Calculated properties

According to LAK, W$_2$CoAg (Pmmm, no. 47) (using the Ru$_2$CoAg cell parameters) has a magnetic moment of 0.36 μB per atom.
According to SevenNet-0 (machine-learned potential), Ag$_5$CuIn$_2$ (Pmm2, no. 25) has a volume of 18.2 Å³ per atom.
At the MACE-MPA-0+D3(BJ) (machine-learned potential) level, K3Cl2I (P-6m2) (remark: without LO-TO splitting) shows a highest zone-center phonon of 199 cm⁻¹.
According to optB88-vdW, AlBNAs (Cm, no. 8) (using the AlBNP cell parameters) has a density of states within about 0.2 eV of the Fermi level of 0.134 states/eV per atom.
According to SevenNet-l3i5 (machine-learned potential), SrAl$_2$PbO$_6$ (P4/mmm, no. 123) has a bulk modulus of 161 GPa.
According to DFT (PBE), zinc metastannate (P2/c, no. 13) (ε$_{biax}$ = -1% in the (001) plane) has a longest distance from Zn to its first shell of neighbours of 2.437 Å and a strain normal to the (001) plane of 0.815 %.
According to DFT (LDA), Zn$_2$SSe (P3m1, no. 156) (remark: without LO-TO splitting) has a highest zone-center phonon of 313 cm⁻¹.
At the DFT (r2SCAN) level, Pt$_8$GeSi$_7$ (Pm, no. 6) shows a density of 12.43 g/cm³, a mean distance to the nearest neighbour of 2.423 Å, a lattice constant a of 5.643 Å, a lattice constant b of 3.614 Å, a lattice constant c of 11.98 Å and a β of the conventional cell of 90.05 °.
According to PET-MAD-S 1.6+D3(BJ) (machine-learned potential), Ru4GeSi3 (R3) (+1.2% biaxial strain in the (11-20) plane) has a volume of 13.4 Å³ per atom.
At the PET-OMat-S (machine-learned potential) level, ZrGeH3 (Cmcm) (remark: without LO-TO splitting) shows a highest zone-center phonon of 1388 cm⁻¹.
According to GLLB-SC, wurtzite zinc(II) sulfide (ε$_{biax}$ = -1% in the (0001) plane) has a computed band gap of 3.56 eV. In the lab, unstrained ZnS (2H, P63mc) shows a band gap of 3.91 eV (2 K, gap at Gamma).
At the DFT (PBE) level, thortveitite (Sc2Si2O7) (C2/m) (+3% biaxial strain in the (001) plane) shows a lattice constant a of 6.750 Å, a lattice constant b of 8.835 Å, a lattice constant c of 4.615 Å, a density of 3.208 g/cm³, a mean distance to the nearest neighbour of 1.732 Å and a shortest distance from Si to its first shell of neighbours of 1.635 Å. As measured, Sc2Si2O7 (C2/m) has a = 6.503, b = 8.498, c = 4.682 Å (structure refinement, on the paper's own axes). As measured, unstrained Sc2Si2O7 (C2/m) has a density of 3.39 g/cm³.
According to RPBE, RuNiAl$_2$ (P4mm, no. 99) has a volume of 13.1 Å³ per atom.
According to DFT (PBEsol), rocksalt scandium mononitride (Fm-3m, no. 225) has a Poisson's ratio (Hill average) of 0.191, a longitudinal speed of sound in a polycrystal of 9.978 km/s, a transverse speed of sound in a polycrystal of 6.164 km/s and an elastic Debye temperature of 905.1 K. In the lab, it shows a Debye temperature of 721 K.
At the DFT (PBE) level, Li$_4$In$_3$GaSe$_8$ (R3m, no. 160) (ε$_{biax}$ = +1% in the (0001) plane) shows a strain normal to the (0001) plane of -0.706 %.
According to DFT (r2SCAN), Na$_6$CoO$_4$ (P4$_2$/nmc, no. 137) has a largest spin moment on one atom of 2.620 μB.
At the DFT (PBE) level, Zr2Cr6Fe11 (R-3m) shows a formation energy of 0.04 eV per atom.
At the rev-vdW-DF2 level, TaMoSe$_4$ (P-6m2, no. 187) (ε$_{biax}$ = +1.2% in the (0001) plane) shows a strain normal to the (0001) plane of -0.452 %.
At the DFT (PBEsol) level, CoCu2Al3 (P4/mmm) shows a lattice constant a of 2.907 Å, a lattice constant c of 8.756 Å, a density of 5.990 g/cm³ and a mean distance to the nearest neighbour of 2.505 Å.
According to GW (G0W0@PBE), SnSiC$_2$ (P6$_3$mc, no. 186) (uniaxially strained by -1.5% along [0001]) has a computed smallest direct gap of 3.019 eV.
At the DFT (LDA) level, an atomically thin sheet of SnSeTe shows a lowest optical phonon at the zone centre (negative if imaginary) of 27.66 cm⁻¹.
According to DFT (PBEsol), Sr$_2$ZrSnO$_6$ (I4/m, no. 87) (ε$_{biax}$ = +0.75% in the (001) plane) has a computed band gap of 4.02 eV.
According to PET-OMat-S (machine-learned potential), MgCoO$_2$ (R-3m, no. 166) has a volume of 9.7 Å³ per atom.
At the RPBE level, zincblende lithium bromide shows a transverse speed of sound in a polycrystal of 1.662 km/s and an elastic Debye temperature of 183.8 K. Experimentally, LiBr (Fm-3m) has a transverse speed of sound of 2.072 km/s (isotropic speed). Experimentally, LiBr (NaCl structure, Fm-3m) has a Debye temperature of 274 K (from elastic constants, near 0 K).
At the PET-OMAD-S (machine-learned potential) level, c-zirconium oxide (at p = 4 GPa) (remark: without LO-TO splitting) shows a highest zone-center phonon of 575 cm⁻¹. In experiments on ZrO2 (monoclinic, P21/c) at ambient pressure, the highest zone-centre phonon is 757 cm⁻¹ (highest Raman-active mode, Raman spectroscopy).
At the DFT (r2SCAN) level, GaAl$_2$Sb$_2$As (Imm2, no. 44) shows a lattice constant a of 4.255 Å, a lattice constant b of 12.74 Å, a lattice constant c of 5.996 Å, a density of 4.518 g/cm³, a mean distance to the nearest neighbour of 2.536 Å and a shortest distance from Ga to its first shell of neighbours of 2.527 Å.
At the PW91 level, PbSiCSn (P3m1, no. 156) shows a density of states within about 0.2 eV of the Fermi level of 0.309 states/eV per atom and a mean Fermi velocity of 7.817 10⁵ m/s.
At the PW91 level, an atomically thin sheet of gallium(II) sulfide (using the GaSe cell parameters) shows an electron affinity of 4.85 eV.
According to PBEsol+D3(BJ), Ga$_3$AlO$_6$ (Cm, no. 8) (uniaxially strained by +2% along [010]) has an electron effective mass of 0.27 electron masses.
According to DFT (LDA), PbSiGe$_2$ (P-4m2, no. 115) (uniaxially strained by +2.4% along [100]) has an energy relative to the unstrained cell of 4.189 meV/atom and a uniaxial stress, positive in tension of 2.229 GPa.
According to DFT (PBEsol), PbZnS$_2$ (Cm, no. 8) (biaxially strained by +1.5% in the (010) plane, cell otherwise fixed) has a computed smallest direct gap of 1.530 eV.
At the DFT (LDA) level, Hf$_3$ZrN$_2$ (Amm2, no. 38) shows a density of states within about 0.4 eV of the Fermi level of 0.455 states/eV per atom.